{"compound": "alpha-scandium", "method": "r2SCAN+rVV10", "volume [A^3/atom]": 24.7, "experiment": "volume 24.97 Å³/atom (diffraction)"}
{"compound": "intermetallic Ag3Zn3Sn2", "space_group": "Pmm2", "method": "DFT (r2SCAN)", "near-Fermi-level density of states (DOS, window half-width ≈ 0.4 eV) [states/eV per atom]": 0.278}
{"compound": "B1 aluminum nitride", "system": "(110)-oriented surface, slab thickness = 4.3 Å", "method": "SCAN", "E_vac − E_F [eV]": 4.50, "experiment": "AlN (P63mc): work function 4.7 eV"}
{"compound": "Bi2Sb2SeS5", "system": "freestanding sheet", "method": "DFT (LDA)", "conduction band minimum below the vacuum level [eV]": 5.64}
{"compound": "orthorhombic lanthanum titanium trioxide", "method": "DFT-PBEsol", "near-Fermi-level density of states (DOS, window half-width ≈ 0.4 eV) [states/eV per atom]": 0.428}
{"compound": "distrontium cuprate", "space_group": "Immm", "system": "(001)-oriented surface, slab thickness = 18.8 Å", "method": "optB86b-vdW", "E_vac − E_F [eV]": 2.40}
{"compound": "ScInGaN3", "space_group": "P3m1", "system": "(11-20) surface, 4.8 Å film", "method": "PET-OMat-S (machine-learned potential)", "surface energy σ [J m-2]": 1.85}
{"compound": "H2Zn4AsPO10", "space_group": "P1", "method": "MACE-MPA-0 (machine-learned potential)", "Voigt–Reuss–Hill shear modulus [GPa]": 27.38, "E_VRH [GPa]": 70.50, "maximum zone-centre vibrational frequency of the computational cell [cm⁻¹]": 3494, "alloy formation enthalpy from the P-1 parent compounds HZn2PO5 and HZn2AsO5 [meV per atom]": 0.923, "Poisson's ratio (Voigt–Reuss–Hill average)": 0.287, "longitudinal sound speed in the polycrystalline material [km/s]": 4.718}
{"compound": "intermetallic BaSn5", "space_group": "P6/mmm", "method": "DFT (LDA)", "remark": "doubtful", "near-Fermi-level density of states (DOS, window half-width ≈ 0.2 eV) [states/eV per atom]": 0.419}
{"compound": "hexagonal sodium bismuthide", "space_group": "P6_3/mmc", "system": "(0001)-oriented surface, slab thickness = 14.4 Å", "method": "HSEsol", "conduction band minimum below the vacuum level [eV]": 2.71}
{"compound": "magnesium zinc oxide MgZnO2", "space_group": "Pmc2_1", "method": "SevenNet-l3i5 (machine-learned potential)", "volume [A^3/atom]": 12.3}
{"compound": "intermetallic Fe3Co2Ni", "space_group": "P4/mmm", "method": "PET-OMat-S (machine-learned potential)", "bulk modulus B_0 [GPa]": 164}
{"compound": "In5P2AsSb2", "space_group": "R3m", "system": "(11-20)-oriented surface, slab thickness = 8.7 Å", "method": "HSE03", "calculated minimum vertical band gap [eV]": 1.322}
{"compound": "intermetallic Pb3Sn", "space_group": "P6_3/mmc", "system": "(0001)-oriented surface, slab thickness = 14.1 Å", "method": "CHGNet 0.3.0 (machine-learned potential)", "surface energy σ [J m-2]": 0.17}
{"compound": "cooperite (platinum(II) sulfide)", "system": "biaxially strained by -0.75% in the (001) plane", "method": "DFT-PBE", "calculated widest gap in the density of states around E_F [eV]": 0.324, "calculated energy gap between occupied and unoccupied states [eV]": 0.324, "experiment": "PtS (tetragonal, B17, P42/mmc): band gap 0.64 eV (polycrystal, thermal gap, p-type)"}
{"compound": "graphite (C)", "space_group": "P63/mmc", "system": "neutral C vacancy (site 2 of 2), 36-atom cell, from the pure elements", "method": "PET-OMat-S (machine-learned potential)", "remark": "doubtful: it includes the strain energy of another functional's geometry", "energy of formation [eV]": 7.46}
{"compound": "tin niobium vanadium sulfide SnNbVS6", "space_group": "Cm", "system": "neutral S-site vacancy (v_S) (next to 2 Nb and 1 Sn), 27-site supercell, all Δμ = 0 relative to the elemental phases", "method": "PBE+D3(BJ)", "energy of formation [eV]": 1.81}
{"compound": "intermetallic Lu2CoAl8", "space_group": "Cmmm", "system": "Ti incorporated on the Lu sublattice (TiLu), 1 of 6 replaced", "method": "DFT-PBEsol", "lattice constant a [Å]": 5.819, "cell parameter along the b axis [Å]": 5.827, "unit-cell edge length c [Å]": 10.83, "average of the 12 shortest interatomic distances from the doping site [Å]": 2.863, "ΔV_atom/V_atom [%]": -1.885}
{"compound": "hafnium titanium carbide HfTi2C3", "space_group": "Immm", "method": "SevenNet-0 (machine-learned potential)", "Voigt–Reuss–Hill shear modulus [GPa]": 140.0, "E_VRH [GPa]": 353.0, "maximum zone-centre vibrational frequency of the computational cell [cm⁻¹]": 621.1, "alloy formation enthalpy from the Fm-3m parent compounds TiC and HfC [meV per atom]": 51.30, "Poisson's ratio (Voigt–Reuss–Hill average)": 0.261, "longitudinal sound speed in the polycrystalline material [km/s]": 7.469}
{"compound": "scheelite SrWO4", "space_group": "I41/a", "system": "(001) surface, 11.8 Å film", "method": "PET-MAD-S 1.6 (machine-learned potential)", "surface energy σ [J m-2]": 0.54}
{"compound": "Ga3BAs4", "space_group": "P-43m", "system": "neutral interstitial H atom (H_i), calculated in a cell of 32 atoms", "method": "DFT-PBE", "net magnetic moment of the simulation cell (spin only) [Bohr magnetons]": 1, "highest spin magnetic moment among all atomic sites [Bohr magnetons]": 0.225}
{"compound": "titanium diantimonide", "space_group": "I4/mcm", "system": "Zr incorporated on the Ti sublattice (ZrTi), 1 of 8 replaced", "method": "WC", "remark": "doubtful: it includes the strain energy of another functional's geometry", "ΔE_sub [eV]": -0.34}
{"compound": "Ti2NCl", "space_group": "P-6m2", "system": "(11-20) surface, 4.5 Å film", "method": "DFT (LDA)", "remark": "doubtful: the gap is so narrow that the bands may be crossed or inverted", "calculated bandgap [eV]": 0.03}
{"compound": "Ta4NbWC2N4", "space_group": "Imm2", "method": "DFT (r2SCAN)", "remark": "doubtful: it includes the strain energy of another functional's geometry", "alloy formation enthalpy from the Amm2 parent compounds Ta2NbCN2 and Ta2WCN2 [meV per atom]": -17.41}
{"compound": "intermetallic Al13Os4", "space_group": "P-1", "system": "Cd incorporated on the Al sublattice (CdAl) (site 7 of 7), 1 of 26 replaced", "method": "SevenNet-l3i5 (machine-learned potential)", "ΔE_sub [eV]": 1.26}
{"compound": "intermetallic Ti2Ru3RhAl2", "space_group": "I-4m2", "system": "neutral Rh-site vacancy (VRh), 32-site supercell, all Δμ = 0 relative to the elemental phases", "method": "DFT-PBE", "energy of formation [eV]": 2.80}
{"compound": "YLuSe2F2", "space_group": "R-3m", "system": "(11-20)-oriented surface, slab thickness = 6.1 Å", "method": "DFT-PBE", "average distance from each atom to its closest neighbor [Å]": 2.456, "slab thickness between the outermost nuclei [Å]": 4.478, "min. internuclear distance [Å]": 2.188}
{"compound": "Ge2STe", "space_group": "Cm", "system": "(010)-oriented surface, slab thickness = 10.1 Å", "method": "revPBE", "remark": "doubtful: it includes the strain energy of another functional's geometry", "surface energy σ [J m-2]": 0.25}
{"compound": "B1 silver chloride", "system": "(001)-oriented surface, slab thickness = 8.4 Å", "method": "DFT-PBE", "average distance from each atom to its closest neighbor [Å]": 2.775, "slab thickness between the outermost nuclei [Å]": 5.712}
{"compound": "copper titanium oxide CuTiO2", "space_group": "R-3m", "method": "DFT-PBE", "near-Fermi-level density of states (DOS, window half-width ≈ 0.2 eV) [states/eV per atom]": 0.622, "average electron speed at the Fermi level [10⁵ m/s]": 2.761}
{"compound": "osmium ruthenium arsenide OsRuAs4", "space_group": "P2/m", "method": "DFT-PBE", "calculated widest gap in the density of states around E_F [eV]": 0.537, "calculated energy gap between occupied and unoccupied states [eV]": 0.537}
{"compound": "NbSSe", "space_group": "P-3m1", "system": "As incorporated on the Se sublattice (AsSe), 1 of 8 replaced", "method": "PET-OMat-S (machine-learned potential)", "remark": "doubtful: it includes the strain energy of another functional's geometry", "ΔE_sub [eV]": 1.64}